| Compound | Symmetry | Case | Functional | Result | experimental value |
|---|---|---|---|---|---|
| Pd3TeSe5 | R3 | - | LDA | D(E) averaged from about 0.2 eV below to about 0.2 eV above EF 0.421 states/eV per atom | - |
| Ca3SiO | Imma | -2% uniaxial strain along [100] | evGW@r2SCAN | computed band gap 0.89 eV | unstrained Ca3SiO (Imma): band gap = 0.87 eV (powder, diffuse reflectance) |
| ordered Ta0.625Nb0.375N | Amm2, no. 38 | - | r2SCAN | D(E) averaged from about 0.4 eV below to about 0.4 eV above EF 0.165 states/eV per atom; G_Hill 227.0 GPa; aggregate Young's modulus Y (VRH) 559.6 GPa; νH 0.233; polycrystalline longitudinal elastic wave velocity vl 7.174 km/s; polycrystalline shear wave velocity 4.234 km/s | - |
| ZnHg2S3 | Cc, no. 9 | - | r2SCAN0 | computed band gap 1.98 eV | - |
| HfZrW2C4 | P2/m | - | r2SCAN | ΔHf -0.55 eV/atom | - |
| Pb2HfNbO6 | Fm-3m | - | HSE12s+SOC | computed band gap 0.00 eV | - |
| K2HgSiSe4 | I-42m, no. 121 | on the lattice of K2HgGeSe4 | HSE06 | average nearest-neighbour interatomic distance 2.622 angstrom; mean Si-site bond distance (CN = 4) 2.299 angstrom | - |
| KZnCoH6 | P312 | at 10 GPa | HSE06 | computed band gap 2.40 eV | - |